Simulation summary

HSE06 run on BaPbGeO5 (C2/c) finished: calculated band-gap energy = 2.6 eV
HSE06 run on schiavinatoite (NbBO4) finished: calculated band-gap energy = 4.3 eV
HSE06 run on B2 K3 O6 Y1 (Pnnm) finished: calculated band-gap energy = 4.9 eV
r2SCAN+rVV10 run on hexagonal Co2Ge (P6_3/mmc) finished: calculated band-gap energy = 0.0 eV [measured: band gap 0 eV (hexagonal, metallic, no gap)]
HSE06 run on Ba3Fe2O6 (R-3) finished: calculated band-gap energy = 4.2 eV
r2SCAN run on Pd-Cd-In compound PdCd2In (P6_3/mmc) finished: calculated band-gap energy = 0.0 eV
HSE06 run on CuAu-ordered CuGaS2 (P-4m2) finished: calculated band-gap energy = 1.7 eV [measured: CuGaS2 (chalcopyrite, I-42d): band gap 2.43 eV]
HSE06+D3 run on (CH3NH3)2HgCl4 (Cmce) finished: calculated band-gap energy = 3.4 eV
r2SCAN run on Ga1 Mg2 O6 Sb1 (R3) finished: calculated band-gap energy = 3.4 eV
HSE06 run on La4 O13 Si3 Sr1 (P6_3) finished: calculated band-gap energy = 6.5 eV
r2SCAN run on Ca2Pt2Ge (calcium platinum germanide) (C2/c) finished: calculated band-gap energy = 0.0 eV
r2SCAN run on Sc5TaC4 (C2/m) finished: calculated band-gap energy = 0.0 eV
PBEsol run on Zr3SnO8 (zirconium tin oxide) (P-43m) finished: calculated band-gap energy = 4.0 eV
HSE06 run on CoGeS (P21/c) finished: calculated band-gap energy = 0.4 eV
r2SCAN run on Heusler ScNi2In finished: calculated band-gap energy = 0.0 eV
PBE0 run on BaO3 (barium oxide) (Aea2) finished: calculated band-gap energy = 5.1 eV
r2SCAN+rVV10 run on Ga2AlN3 (gallium aluminum nitride) (Cmc2_1) finished: calculated band-gap energy = 3.2 eV [measured: Ga2AlN3 (alloy, P63mc): band gap 4.09 eV (film, photoluminescence peak)]
HSE06 run on NaAuO2 (sodium gold oxide) (Cmcm) finished: calculated band-gap energy = 2.8 eV
DD-RSH-CAM with spin-orbit coupling run on Ag2 Mg1 S4 Si1 (Pc) finished: calculated band-gap energy = 3.9 eV
HSE06+D3 run on GaSiTe3 (P-31m) finished: calculated band-gap energy = 0.3 eV
HSE06 run on Ag2 Ge1 Hg1 S4 (Pc) finished: calculated band-gap energy = 1.5 eV
rev-vdW-DF2 run on KCuSe2 (potassium copper selenide) (Pmmm) finished: calculated band-gap energy = 0.0 eV
HSE06 run on Sc2SnTe4 (scandium tin telluride) (Pnma) finished: calculated band-gap energy = 1.1 eV
HSE06 run on SrBi2Te4 (strontium bismuth telluride) (R-3m) finished: calculated band-gap energy = 1.0 eV
HSE06 run on CuCd3InS5 (copper cadmium indium sulfide) (P1) finished: calculated band-gap energy = 1.5 eV
HSE06 run on beta-NbON finished: calculated band-gap energy = 2.7 eV [measured: NbON (P21/c): optical gap 2.1 eV (at an unstated temperature, on a film)]
PBEsol run on In3Se4 (indium selenide) (R-3m) finished: calculated band-gap energy = 0.0 eV [measured: In3Se4 (phase not stated): optical gap 0.55 eV (approximate, self-doped n-type)]
HSE06 run on Ac2O3 (actinium oxide) (P-3m1) finished: calculated band-gap energy = 4.9 eV
DD-RSH-CAM with spin-orbit coupling run on Al3 As1 Se3 (Cm) finished: calculated band-gap energy = 2.4 eV
r2SCAN run on B2 K2 La2 O7 (P2_1/c) finished: calculated band-gap energy = 4.8 eV
HSE06 run on C1 N2 Zn1 (I-42d) finished: calculated band-gap energy = 4.8 eV [measured: band gap 4.32 eV (indirect gap)]
r2SCAN run on Sc-Mg-Zn compound ScMg2Zn (Pmma) finished: calculated band-gap energy = 0.0 eV